Simulation summary

## Ba2InNbO6 (P4/mmm, No. 123), under biaxial strain of -1% in the (001) plane
PBE results
mean atomic volume: 14.6 Å³/atom

## InAgO (Cmme, No. 67)
PBEsol results
mean atomic volume: 18.3 Å³/atom

## LaYAl2O6 (P4/mmm)
r2SCAN results
mean atomic volume: 10.4 Å³/atom

## BiSbSTe2 (R3m, No. 160)
PBE+D3(BJ) results
mean atomic volume: 29.6 Å³/atom

## BiAlO3 (P3m1)
r2SCAN+rVV10 results
mean atomic volume: 13.1 Å³/atom

## B2NSb (R3m, No. 160)
TPSS results
mean atomic volume: 12.2 Å³/atom

## InAl2SbAs2 (Imm2)
r2SCAN results
mean atomic volume: 26.7 Å³/atom

## SnGe (P63mc, No. 186)
PBE results
mean atomic volume: 29.8 Å³/atom

## NbSSe (P-6m2, No. 187), under biaxial strain of +1.5% in the (0001) plane
GFN1-xTB (tight binding) results
mean atomic volume: 16.7 Å³/atom

## Pt4GeSi3 (Cmc21, No. 36), under biaxial strain of +1% in the (001) plane
r2SCAN results
mean atomic volume: 15.6 Å³/atom

## Ga4Al2N3As3 (P3m1, No. 156), under biaxial strain of -2% in the (0001) plane
PET-MAD-S 1.6 (machine-learned potential) results
mean atomic volume: 15.9 Å³/atom

## Re2Al (I4/mmm, No. 139)
MS2 results
mean atomic volume: 14.1 Å³/atom

## Na4FeO3 (Cc, No. 9)
PBE+U results
mean atomic volume: 15.5 Å³/atom
experiment: volume = 14.99 Å³/atom (diffraction)

## Cd4TeSe3 (P-43m)
PBE results
mean atomic volume: 31.1 Å³/atom

## HfZr2VSe8 (P3m1, No. 156)
rev-vdW-DF2 results
mean atomic volume: 23.7 Å³/atom

## Li2PtF6 (P42/mnm, No. 136), under biaxial strain of +2% in the (001) plane
PET-OMAD-S (machine-learned potential) results
mean atomic volume: 11.3 Å³/atom
experiment: unstrained Li2PtF6 (P42/mnm): volume = 10.93 Å³/atom (150 K, diffraction)